Computed values

With r²SCAN, we obtain for a substitutional nickel impurity at the copper site (Ni_Cu) in CuAuRh₂Sc₄ (space group R-3m) (1 out of 4) an electronic DOS in a window of about ±0.4 eV centered on the Fermi energy of 0.576 states/eV per atom.
With GAM, we obtain for the (010) surface of AgGaS2 (space group Pna21) (7.9 Å film) a CBM depth below vacuum of 3.93 eV.
Calculations on the (100) surface of Y3Sc2InN6 (space group C2/m) (10.0 Å film) with r²SCAN+D3(BJ) yield a CBM depth below vacuum of 2.14 eV.
With HSE12, we obtain for a sheet of RhPoBr (space group C2/m) (2 layers) an E_vac − E_VBM of 5.68 eV.
With MS-B86bl, we obtain for Sn substituting for Ge in GeSi7 (space group Pmn21) (1 in 4) (remark: doubtful: the cell isn't fully relaxed) a substitution energy E_sub of 0.62 eV.
With GGA-PBEsol, we obtain for a substitutional iron impurity at the cobalt site (Fe_Co) in Co₄RhNb (space group F-43m) (1 out of 16) an electronic DOS in a window of about ±0.4 eV centered on the Fermi energy of 1.281 states/eV per atom, a spin polarization P close to the Fermi level of -49.51 %, a net μ_spin per cell of 23.26 Bohr magnetons and a maximum spin magnetic moment on a single atom of 2.261 Bohr magnetons.
With GGA-PBEsol, we obtain for a (11-20)-oriented film of PdBaAs (t ≈ 9 Å, outermost Pd atoms replaced with Ni) an average nearest-neighbor distance of 2.610 Å, a vertical height h between the lowest and highest atoms of 6.498 Å and a nearest-neighbour distance from a substitution site to the rest of the slab of 2.241 Å.
With r²SCAN, we obtain for a (1 0 0) slab of chromium diphosphide (space group C2/m) (17.6 Å thick film) a surface energy σ of 1.52 J/m2.
With SevenNet-l3i5+D3(BJ) (machine-learned potential), we obtain for a neutral indium vacancy (V_In) (4-fold site) in In₄BiCuSe₈ (space group R3m) (pure-element reservoirs, 28-atom supercell) a defect formation enthalpy ΔHf of 2.08 eV.
Calculations on Sn₂Ta (space group I4/mcm) with r²SCAN yield an electronic DOS in a window of about ±0.4 eV centered on the Fermi energy of 0.510 states/eV per atom.
With r²SCAN, we obtain for a (1 1 0) slab of TcRb₂Cl₂I₄ (space group C2/m) (6.1 Å thick film) a workfunction of 5.44 eV.
Calculations on Pd₂PtFe₃ (space group Pmmm) with r²SCAN yield a cell parameter a of 2.722 Å, a lattice constant b of 3.726 Å and a length of lattice vector c of 8.156 Å.
Calculations on a (1 0 0) slab of Al₅Zn₂Ba (space group Immm) (8.5 Å thick film) with r²SCAN yield an electronic DOS in a window of about ±0.2 eV centered on the Fermi energy of 0.328 states/eV per atom.
Calculations on a (001)-oriented film of IrBaAs₂ (slab thickness of about 11 Å, surface indexed in the ordered cell) with GGA-PBEsol yield a cell parameter a of 4.590 Å, a lattice constant b of 17.09 Å, an average nearest-neighbor distance of 2.666 Å and a vertical height h between the lowest and highest atoms of 9.102 Å.
With rVV10, we obtain for a 2D sheet of vanadium(III) chloride (space group C2/m) (2 ML) an average nearest-neighbor distance of 2.388 Å, a vertical height h between the lowest and highest atoms of 8.660 Å and an average layer-to-layer distance of 5.788 Å.
Calculations on a (0 1 0) slab of Cu₄Pt₂Co (space group Immm) (3.6 Å thick film) with r²SCAN yield an electronic DOS in a window of about ±0.2 eV centered on the Fermi energy of 0.503 states/eV per atom, a spin polarization P close to the Fermi level of -26.91 % and a maximum spin magnetic moment on a single atom of 2.275 Bohr magnetons.
Calculations on a neutral vanadium vacancy (Vac_V) (next to 6 S) in V₂W₂S₇Se (space group P3m1) (supercell of 36 atoms) with rVV10 (remark: doubtful) yield a spin polarization P close to the Fermi level of -6.99 % and a net μ_spin per cell of 3.101 Bohr magnetons.
With BEEF-vdW, we obtain for a (0 1 0) slab of AlGaB₂P₄ (space group Cm) (5.2 Å thick film) (remark: doubtful: it includes the strain energy of another functional's geometry) a surface energy σ of 1.04 J/m2.
Calculations on a neutral gallium vacancy (V_Ga) in GaNiSc₂ (space group P4/mmm) (pure-element reservoirs, 32-atom supercell) with r²SCAN yield a defect formation enthalpy ΔHf of 1.71 eV.
With BEEF-vdW, we obtain for a (100)-oriented film of GaPd₂Y (t ≈ 7 Å, outermost Ga atoms replaced with Si) a workfunction of 4.55 eV.
With vdW-DF-cx, we obtain for the (010) surface of IrSn4 (space group Ccce) (23.0 Å film) a calculated bandgap of 0.00 eV. Experiment gives bulk IrSn4 (I41/acd) a band gap of 0 eV (a metal, no gap).
Calculations on I substituting for Se in a sheet of Bi2S2Se (1 in 7) with LDA yield a workfunction of 5.07 eV.
Calculations on 3R-silver nickelate (space group R-3m) with HSE yield a total magnetic moment per atom of 0.25 μB/atom.
Calculations on a substitutional ruthenium impurity at the copper site (Ru_Cu) in L12 Cu₃Au (space group Pm-3m) (1 out of 24) with MACE-MPA-0 (machine-learned potential) yield a substitution energy E_sub of 1.31 eV.